First-principles data

Within r2SCAN meta-GGA, the ScCu3Ga2(11-20) surface (P63/mmc) is found to have an E_vac − EF of 4.32 eV. HgZn2Se3 (Fdd2) was studied in r²SCANh, where its net magnetic moment μ equals 0.00 μB per atom. Within HSE06+D3, Ag2ZnGeTe4 (I-4) is found to have a theoretical direct band gap of 1.05 eV, a ρ of 6.17 g/cm^3 and a formation energy ΔEcp relative to the most competing phases of 20 meV per atom. TlGdSe2 (R-3m) was studied in r2SCAN meta-GGA, where its net magnetic moment μ equals 0.00 μB per atom. Within an optimally tuned hybrid (PBE-based, with a spin-orbit correction), SrZn2O3 (Pmn21) is found to have a theoretical Eg,dir − Eg,fund (OT hybrid functional) of 0.00 eV. Within r2SCAN meta-GGA, La3Mo2N6 (I4/mmm) is found to have a net magnetic moment μ of 0.00 μB per atom. Ba2CdTe3 (Pnma) was studied in r²SCAN+rVV10, Reuss's bound at 300 K, where its r2SCAN+rVV10 bulk modulus (Reuss average) at 300 K equals 30.8 GPa. Within r2SCAN meta-GGA, Cu3TiS4 (P-43m) is found to have a net magnetic moment μ of 0.10 μB per atom. Within r²SCAN, with a whole hole, triplite (Mn2(PO4)F) is found to have a P K-edge XANES first-peak cross section (full core hole) of 0.744 Mb, a full-core-hole first-peak position in P 1s XAS of 2152.65 eV, a first-inflection energy of the phosphorus K absorption edge with a full 1s core hole of 2150.2 eV and an energy of the strongest P K-edge peak (full core hole) of 2152.6 eV. Within r2SCAN meta-GGA, Hf2Cr2C3 (C2/m) is found to have a mean atomic volume of 11.8 Å³ per atom. Within r²SCAN+rVV10, Y7Ga2Te2 (Imm2) (remark: the magnetic order is undecided) is found to have a largest site-resolved magnetic moment of 0.21 μB, a magnetization of 0.00 T, a spin polarization ratio at the Fermi energy (absolute value) of 0.00 % and a magnetic energy difference ΔE = E_other − EFM (lowest-energy other order) of -3 meV per magnetic atom. Mg2HgCdTe4 (I-42m) was studied in r²SCAN+rVV10, where its phononic thermal conductivity κph parallel to the crystallographic a axis at 300 K from the BTE at the r2SCAN level equals 1.81 W/m·K, its phonon thermal conductivity along b at 300 K from r²SCAN Boltzmann transport calculations equals 1.81 W/m·K, its phonon thermal conductivity along the c axis at 300 K from r2SCAN Boltzmann transport calculations equals 1.26 W/m·K, its MFP below which phonons contribute 50% of κ_lat at 300 K (r²SCAN, BTE) equals 32.2 nm, its isotopically pure average lattice thermal conductivity at 300 K (r2SCAN, BTE) equals 1.65 W/m·K and its fractional four-phonon contribution to the inverse lifetime of heat-carrying phonons at 300 K from Boltzmann transport theory at the r2SCAN level equals 28.3 %. Sm2MnTiO6 (P21/c) was studied in r²SCAN+U (remark: 4f moments left out), where its largest site-resolved magnetic moment equals 4.17 μB, its magnetization equals 0.00 T and its magnetic energy difference ΔE = E_other − EFM (lowest-energy other order) equals -3 meV per magnetic atom. Within PBEsol, for the best-conducting or the mean polarisation, InZr2Te4 (P2/m) (wavelength: 555, thickness: 200) (remark: above a zero of ε1 at 0.68 eV that is too damped to count) is found to have a lowest plasmon energy (best-conducting or mean polarization) of 15.34 eV. Ni3Hg2S2 (R-3m) was studied in G0W0@r²SCAN, where its inelastic lifetime τ of 2 eV electrons in the G0W0 approximation equals 4.4 fs, its G0W0 electron inelastic mean free path at 2 eV equals 3.2 nm, its G0W0 electron inelastic mean free path at 5 eV equals 1.2 nm, its inelastic lifetime τ of 2 eV holes in the G0W0 approximation equals 1.9 fs and its hole IMFP at 2 eV (G0W0) equals 0.21 nm. ordered TiGa1.5Al0.5 (Cmmm) was studied in r2SCAN meta-GGA, where its formation enthalpy equals -0.48 eV/atom. monoclinic Ag3VO4 was studied in strained cells' stresses (r²SCAN), where its longitudinal elastic constant cl (input to AMSET) equals 89 GPa. Within r2SCAN meta-GGA, Co3Ni (P63/mmc) is found to have a ρ of 9.22 g/cm^3, a formation energy ΔEcp relative to the most competing phases of -6 meV per atom, an atomization energy per atom of 4.73 eV/atom and a density of states at the Fermi level of 0.50 per eV per atom. Within r²SCAN+rVV10, ordered SnTe0.875Se0.125 (R3m) is found to have a net magnetic moment μ of 0.00 μB per atom. Zr3TlS (Cmcm) was studied in r2SCAN meta-GGA, where its average interband ε2 from 800 to 2500 nm equals 30.5, its ⟨σ_abs⟩/V over the 700–1350 nm band for a small sphere in H₂O equals 5.2 μm² per μm³ and its ⟨σ_abs⟩/V over the 400–700 nm band for a small sphere in H₂O equals 15.1 μm² per μm³. Experimentally, Cu2ZnSnSe4 (I-4) has a band gap of 0.98 eV (powder, diffuse reflectance). kesterite Cu2ZnSnSe4 (I-4) was studied in HSE06 hybrid DFT, where its theoretical electronic band gap equals 0.88 eV. Within r2SCAN meta-GGA, ordered CdSe0.5S0.5 (R3m) is found to have a bulk modulus B of 56 GPa. Na3CaFeO4 (P-1) was studied in r²SCAN+U, where its largest site-resolved magnetic moment equals 3.70 μB, its magnetization equals 0.00 T and its magnetic energy difference ΔE = E_other − EFM (lowest-energy other order) equals -4 meV per magnetic atom. Within r2SCAN meta-GGA, Sc3PS2 (Immm) is found to have a formation enthalpy of -2.02 eV/atom.